DFT results

crystal	space group	case	functional	remark	result	lab value
Mo	Im-3m	-0.8% biaxial strain in the (111) plane	r²SCAN	-	atomic volume 15 Å³/atom	unstrained Mo (Im-3m): volume 15.58 Å³/atom (diffraction)
Sr2Mg2HfScPd4	C222	-	optPBE-vdW	-	theoretical band-gap energy 0.0 eV	-
Sn2TiBa3O9	P-3m1	-	SevenNet-l3i5 (machine-learned potential)	-	bulk modulus 147 GPa	-
TaCs2OCl5	I4mm	-	r²SCAN	doubtful	conduction-band effective mass 1.75 m_0	-
δ-GaSe	-	+1% uniaxial deformation along [1-100]	rVV10	-	lowest ω_opt(Γ) (< 0 if imaginary) 12.03 1/cm	-
Li2RbCsBr3Cl	Amm2	-	PBEsol	-	atomic volume 31 Å³/atom	-
Mg2Li2SbP	P4mm	-	TASK	-	theoretical smallest direct gap 2.016 eV	-
KAuO	I4/mmm	-	HISS	-	theoretical band-gap energy 3.2 eV	-
TaLaBa2O6	R-3	-	HSE06+BSE	doubtful	Eb^exc of the direct-exciton ground state 0.839 eV; energy of the first bright exciton 4.696 eV; index of refraction at 589 nm (excitons included) 2.129	-
Pt4Au	R-3m	-	HSE06	-	heat of formation 0.0 eV/atom	-
B2 CoSi	-	-	MVS	-	DOS near EF (about ±0.2 eV) 0.707 states/eV per atom; average band velocity magnitude at EF 2.314 10⁵ m/s; spin polarization near EF -71.57 %; largest local magnetic moment (spin contribution) 0.809 μB	-
ordered Ga0.5Al0.5N	P4/mmm	at 6 gigapascals	PBEsol	-	theoretical smallest direct gap 2.413 eV	-
AlIn4N2Sb3	R3m	cell parameters taken from In4AlN2As3	r²SCAN	-	average distance from each atom to its closest neighbor 2.277 Å; average distance from the Sb site to its 4 nearest neighbors 2.603 Å	-
ordered AuBr0.5I0.5	P-421m	+1% [110] uniaxial strain, lateral dimensions fixed	r2SCAN+D3(BJ)	-	lowest ω_opt(Γ) (< 0 if imaginary) 18.79 1/cm	-
ZnLa2O2	I4/mmm	-	PBEsol	-	atomic volume 21 Å³/atom	-
MgNiO2	P4/mmm	-	PBEsol+SOC	-	DOS near EF (about ±0.4 eV) 0.481 states/eV per atom; largest local magnetic moment (spin contribution) 0.345 μB; largest orbital moment magnitude on any atom 0.036 μB	-
Cu2In2Sb	P-3m1	-	MACE-MPA-0 (machine-learned potential)	-	bulk modulus 54 GPa	-
alpha-MgH2	P42/mnm	-	PBEsol	-	polycrystalline shear modulus in the Voigt-Reuss-Hill approximation 32.90 GPa; Young's modulus (Voigt–Reuss–Hill average) 81.57 GPa; elastic constant C11 69.27 GPa; elastic constant C12 41.49 GPa; elastic constant C13 31.61 GPa	-
wolframite-type MoNiO4	P2/c	-2% (001) biaxial strain	PBEsol	not the ground state	largest local magnetic moment (spin contribution) 1.441 μB; strain energy 7.342 meV atom⁻¹; half-trace of the in-plane stress tensor (compression negative) -5.861 GPa	unstrained MoNiO4 (C2/m): ordered moment 1.45 μB (for Ni, 1.5 K, neutron powder diffraction)
YLa2Ga3	P4/mmm	-	MACE-MPA-0 (machine-learned potential)	-	lowest ω_opt(Γ) (< 0 if imaginary) 58.66 1/cm	-
OsRbF6	R-3m	-	HSE12	-	polycrystalline shear modulus in the Voigt-Reuss-Hill approximation 6.06 GPa; Young's modulus (Voigt–Reuss–Hill average) 15.79 GPa; elastic constant C11 25.22 GPa; elastic constant C12 11.96 GPa; elastic constant C13 6.46 GPa; elastic constant C33 21.71 GPa	-
Ga4Al2N3P3	P3m1	-	PET-OMAD-S (machine-learned potential)	without LO-TO splitting	highest phonon wavenumber at q = 0 (without LO–TO splitting) 684 1/cm	-
GaYSe2	Pm	-	MACE-MPA-0 (machine-learned potential)	-	atomic volume 23 Å³/atom	-
Ag2CdSiS4	Pmn21	-2.4% biaxial strain in the (010) plane	DD-PBE0	-	theoretical band-gap energy 2.3 eV	unstrained Ag2CdSiS4 (Pmn21): band gap 2.56 eV (powder, diffuse reflectance)